{"compound": "CsSBr2", "space_group": "C2", "method": "r2SCAN+rVV10", "electron effective mass [electron masses]": 9.00}
{"compound": "tetragonal DyB2C2", "space_group": "P4/mbm", "method": "DFT (r2SCAN)", "nearest neighbours (B–C) [Å]": 1.52, "nearest neighbours (Dy–C) [Å]": 2.68}
{"compound": "monoclinic C10H10Ag3N3O12S2", "space_group": "Pc", "method": "hybrid DFT (HSE06)", "calculated least direct gap [eV]": 4.04, "calculated band gap with spin-orbit coupling [eV]": 3.91}
{"compound": "orthorhombic Cd2ClF3", "space_group": "Cmcm", "method": "DFT (r2SCAN)", "electron density of states mass [m_e]": 0.40, "effective density of conduction states at 300 K [per cm³]": 6.3e+18, "distance to the next conduction band [eV]": 2.94, "hole mass [m_e]": 2.5, "hole density of states mass [m_e]": 4.3, "effective density of valence states at 300 K [per cm³]": 2.3e+20}
{"compound": "K3CeU2Te6", "space_group": "C2/m", "method": "hybrid DFT (HSE06)", "calculated least direct gap [eV]": 1.33}
{"compound": "cubic Sc6Mg2CO", "space_group": "Fm-3m", "method": "DFT (r2SCAN)", "interband ε2 (3 eV)": 15, "interband ε2 (5 eV)": 3.9}
{"compound": "C16H16N2O2Pd", "space_group": "P21/c", "method": "r2SCAN+rVV10", "nearest neighbours (H–C) [Å]": 1.08, "nearest neighbours (C–O) [Å]": 1.29, "nearest neighbours (N–C) [Å]": 1.35, "nearest neighbours (Pd–O) [Å]": 1.99}
{"compound": "tetragonal Sr-Ag compound Sr2Ag", "space_group": "I4/mcm", "method": "DFT (r2SCAN)", "formation energy [eV per atom]": -0.17}
{"compound": "orthorhombic LaCuSnTeSe2", "space_group": "Cmcm", "method": "r2SCAN+rVV10", "density [g/cm³]": 6.11}
{"compound": "SrCo2As2", "space_group": "I4/mmm", "method": "DFT (r2SCAN)", "remark": "metallic, and in good metals electrons carry most of the heat", "bulk over shear modulus": 1.81, "longitudinal sound speed [km/s]": 4.47, "transverse sound speed [km/s]": 2.52, "mean sound speed [km/s]": 2.81, "Debye temperature [K]": 317, "minimum lattice thermal conductivity [W/(m K)]": 0.76, "expt.": "Debye temperature = 322 K (ThCr2Si2-type uncollapsed tetragonal, calorimetric, low-temperature heat capacity)"}
{"compound": "orthorhombic ThOs2B2 (thorium osmium boride)", "space_group": "Fddd", "method": "DFT (r2SCAN)", "electrons per atom (filled shells, Th 6d)": 2.5, "band centre from the Fermi level (filled shells, Th 6d) [eV]": -3.30, "electrons per atom (filled shells, Th 5f)": 0.6, "band centre from the Fermi level (filled shells, Th 5f) [eV]": -2.12, "electrons per atom (filled shells, Os 5d)": 6.9, "band centre from the Fermi level (filled shells, Os 5d) [eV]": -3.32}
{"compound": "cubic Ni21SnB20 (nickel tin boride)", "space_group": "Pm-3m", "method": "DFT (r2SCAN)", "interband ε2 (0.5 eV)": 59, "interband ε2 (0.75 eV)": 28, "interband ε2 (1 eV)": 37, "interband ε2 (1.25 eV)": 36, "interband ε2 (1.5 eV)": 29, "interband ε2 (2 eV)": 13}